First-principles data

1. strontium hafnium zirconium oxide (Sr2HfZrO6) (space group No. 14), (001) plane strained biaxially by +2.4%: r2SCAN longest Zr bond length in the first coordination shell 2.144 Å, εzz (z normal to the (001) plane) -1.759 %
2. alumotantite (aluminum tantalate), (010) plane strained biaxially by +0.8%: HSE06 calculated band gap 4.9 eV
3. Mg2GeO2Se2 (space group No. 8), uniaxial strain ∥ [010]: -3%: PBEsol volume per atom 19 A^3/atom
4. hafnium titanium oxide (Hf3TiO8) (space group No. 115), keeping the Hf3ZrO8 lattice: PBE calculated minimum direct band gap 2.317 eV
5. Al4AsN3 (space group P-43m): mBJ calculated band gap 0.0 eV
6. ErHF (space group No. 216), P = 12 GPa: PBE DOS within ~0.2 eV of EF 2.080 states/eV per atom, average Fermi velocity 0.220 10⁵ m/s, DOS spin polarization near EF -99.60 %, maximum local spin moment 2.264 Bohr magnetons
7. Ti2TaN3 (space group Immm): PBEsol formation energy -1.7 eV per atom
8. Pt2Mo-type MoNi2, (001) plane strained biaxially by +1%: PBEsol longest Ni bond length in the first coordination shell 2.616 Å, εzz (z normal to the (001) plane) -0.709 %
9. ε-iron monosilicide, uniaxial ε_[111] = +1.6%, ε⊥ = 0: PBE (remark: doubtful: the gap is so narrow that the bands may be crossed or inverted) calculated minimum direct band gap 0.162 eV; vs experimental value: unstrained FeSi (cubic FeSi (B20), P213): smallest direct gap = 0.07 eV (single crystal, 7 K, spectroscopic ellipsometry)
10. HfSSe (space group No. 160): PBE a 7.497 Å, lattice parameter c 18.32 Å, ρ 6.471 g/cc, average nearest-neighbor distance ⟨dNN⟩ 2.600 Å, shortest center-to-vertex distance in the Hf coordination polyhedron 2.552 Å, longest Hf bond length in the first coordination shell 2.697 Å
11. Zn4SSe2Te (space group No. 82), uniaxial strain ∥ [100]: +1.5%: HSE06@PBE calculated band gap 2.0 eV
12. Sb3GaSe4Te2, two-dimensional (2D) nanosheet, biaxial in-plane strain ε = +1.5%: PBE0@PBE (remark: doubtful) E_vac − E_CBM 4.3 eV
13. scandium indium nitride (Sc3InN4) (space group No. 166): PBE mh* (harmonic average over directions) 0.403 m_0
14. magnesium vanadium oxide (MgV2O4) (space group No. 141), (001) plane strained biaxially by -0.5%: CHGNet 0.3.0 (machine-learned potential) volume per atom 11 A^3/atom; vs experimental value: unstrained MgV2O4 (Fd-3m): volume = 10.66 Å³/atom (diffraction)
15. mercury cobalt niobium oxide (Hg2CoNb2O8) (space group No. 15): r2SCAN maximum local spin moment 2.690 Bohr magnetons
16. hafnium niobium nitride (Hf5Nb3N8) (space group No. 10), uniaxial strain ∥ [100]: -1%: PET-OMAD-S (machine-learned potential) volume per atom 11 A^3/atom
17. BeTeO4 (space group No. 82), +3.6% shear deformation between [100] and [001]: HSE06@PBE calculated minimum direct band gap 4.900 eV
18. TiGeN2O (space group No. 8), +1.5% shear deformation between [001] and [010]: PBEsol mh* (harmonic average over directions) 1.582 m_0, E(ε) − E(0) 0.255 meV atom⁻¹, τ_shear 0.388 GPa
19. tin tungsten oxide (SnWO5) (space group No. 26): r²SCAN+rVV10 (remark: doubtful: it includes the strain energy of another functional's geometry) formation energy -1.8 eV per atom
20. niobium tungsten aluminum nitride (NbW3AlN5) (space group No. 156): PW91 volume per atom 10 A^3/atom
21. Bi2Sb4Se6Te3, two-dimensional (2D) nanosheet: PBEsol CBM effective mass 0.09 m_0
22. SnSiO4 (space group No. 187): PBEsol (remark: doubtful) mh* (harmonic average over directions) 4.996 m_0
23. HfZrGe2O8 (space group No. 82), uniaxial strain ∥ [001]: -1.5%: PBEsol E(ε) − E(0) 2.136 meV atom⁻¹, σ_uniaxial (tensile > 0) -4.217 GPa
24. hexagonal niobium diboride: r2SCAN volume per atom 9 A^3/atom